At the r2SCAN level, intermetallic Re$_{5}$Ga (space group Cmmm, #65) shows a lattice constant a of 3.982 Å, a lattice constant b of 11.04 Å, a lattice constant c of 4.005 Å, a density of 18.88 g/cm³, a mean distance to the nearest neighbour of 2.670 Å and a shortest distance from Re to its first shell of neighbours of 2.622 Å.

At the r2SCAN level, Li$_{2}$SiS$_{3}$ (space group Cc, #9) shows a lattice constant a of 6.486 Å, a lattice constant b of 11.89 Å, a lattice constant c of 6.231 Å, a density of 1.965 g/cm³, a mean distance to the nearest neighbour of 2.202 Å and a β of the conventional cell of 103.6 °. In experiments on Li2SiS3 (equilibrium orthorhombic, Cmc21), the density is 1.97 g/cm³ (calculated from lattice parameters).

According to PBEsol, GdScO$_{2}$ (gadolinium scandium oxide) (space group R$\bar{3}$m, #166) (at 12 GPa) has a lattice constant a of 3.465 Å, a lattice constant c of 17.94 Å, a density of 6.254 g/cm³ and a mean distance to the nearest neighbour of 2.027 Å.

According to PBEsol, GdIr2Si2 (space group I4/mmm) (-1% biaxial strain in the (001) plane) has a lattice constant a of 4.004 Å, a lattice constant c of 10.03 Å, a density of 12.35 g/cm³, a mean distance to the nearest neighbour of 2.522 Å, a shortest distance from Si to its first shell of neighbours of 2.382 Å and a longest distance from Si to its first shell of neighbours of 2.433 Å. In the lab, unstrained GdIr2Si2 (I4/mmm) shows a = 4.06, c = 9.93 Å (X-ray diffraction).

According to r2SCAN, GaB2N2P (space group I-4m2) (at 9 GPa) has a lattice constant a of 2.949 Å, a lattice constant c of 12.80 Å, a density of 4.485 g/cm³, a mean distance to the nearest neighbour of 1.757 Å, a shortest distance from N to its first shell of neighbours of 1.689 Å and a longest distance from N to its first shell of neighbours of 1.902 Å.

At the r2SCAN level, GaPOS3 (space group P1) shows a lattice constant a of 5.256 Å, a lattice constant b of 5.619 Å, a lattice constant c of 5.666 Å, a density of 2.805 g/cm³ and a mean distance to the nearest neighbour of 1.853 Å.

According to r2SCAN, BaNiPF (space group P4/nmm, #129) (+1.6% (001) biaxial strain) has a lattice constant a of 4.131 Å, a lattice constant c of 8.913 Å, a density of 5.371 g/cm³, a mean distance to the nearest neighbour of 2.444 Å, a shortest distance from P to its first shell of neighbours of 2.270 Å and a longest distance from P to its first shell of neighbours of 2.270 Å.

According to r2SCAN, Ga2Al3N5 (space group Imm2) (at 10 GPa) has a lattice constant a of 3.083 Å, a lattice constant b of 15.42 Å, a lattice constant c of 4.350 Å, a density of 4.665 g/cm³, a mean distance to the nearest neighbour of 1.872 Å and a shortest distance from N to its first shell of neighbours of 1.857 Å.

According to PBEsol, CeSeH (space group P63/mmc) has a lattice constant a of 3.956 Å, a lattice constant c of 7.749 Å, a density of 6.961 g/cm³ and a mean distance to the nearest neighbour of 2.521 Å. Experimentally, it has a = 4.064 Å.

According to r2SCAN, Al$_{2}$NP (space group Pmc2$_{1}$, #26) (-1% (010) biaxial strain) has a lattice constant a of 3.432 Å, a lattice constant b of 6.085 Å, a lattice constant c of 5.561 Å, a density of 2.829 g/cm³, a mean distance to the nearest neighbour of 2.016 Å and a shortest distance from Al to its first shell of neighbours of 1.904 Å.

According to r2SCAN, zinc-blende ZnSe (space group F$\bar{4}$3m, #216) has a lattice constant a of 5.666 Å, a density of 5.271 g/cm³, a mean distance to the nearest neighbour of 2.453 Å and a mean distance from Zn to its 4 nearest neighbours of 2.453 Å. Measurements on it find a = 5.668 Å (300 K) and a density of 5.26 g/cm³ (cubic).

At the r2SCAN level, CdSe (space group Cmc21) shows a lattice constant a of 4.345 Å, a lattice constant b of 7.521 Å, a lattice constant c of 7.084 Å, a density of 5.492 g/cm³, a mean distance to the nearest neighbour of 2.657 Å and a mean distance from Cd to its 4 nearest neighbours of 2.659 Å. Measurements on CdSe (P63mc) find a density of 5.74 g/cm³ (300 K).

At the r²SCAN+D3(BJ) level, TiSnSe$_{4}$ (titanium tin selenide) (space group P$\bar{3}$m1, #164) shows a lattice constant a of 3.698 Å, a lattice constant c of 12.27 Å, a density of 5.516 g/cm³ and a mean distance to the nearest neighbour of 2.630 Å.

According to r2SCAN, IrO2 (space group P42/mnm) (-3% uniaxial strain along [001]) has a lattice constant a of 4.537 Å, a lattice constant c of 3.067 Å, a density of 11.79 g/cm³, a mean distance to the nearest neighbour of 1.958 Å, a shortest distance from Ir to its first shell of neighbours of 1.958 Å and a longest distance from Ir to its first shell of neighbours of 1.978 Å. In experiments on unstrained IrO2 (P42/mnm), the density is 11.7 g/cm³. In experiments on unstrained IrO2 (rutile, P42/mnm), a = 4.49, c = 3.14 Å.

At the r2SCAN level, PtCoO$_{2}$ (platinum cobalt oxide) (space group R$\bar{3}$m, #166) shows a lattice constant a of 2.824 Å, a lattice constant c of 17.84 Å, a density of 11.56 g/cm³ and a mean distance to the nearest neighbour of 1.924 Å. When it is measured, a = 2.82, c = 17.8 Å (delafossite).

At the HSE06+D3 level, hafnium trisulphide (HfS$_{3}$) (space group P2$_{1}$/m, #11) shows a lattice constant a of 5.079 Å, a lattice constant b of 3.577 Å, a lattice constant c of 9.121 Å, a density of 5.545 g/cm³, a mean distance to the nearest neighbour of 2.313 Å and a β of the conventional cell of 96.86 °. In experiments on HfS3 (P21/m), a = 5.114, b = 3.608, c = 8.974 Å (monoclinic ZrSe3-type, powder XRD, on the paper's own axes) and the density is 5.7 g/cm³.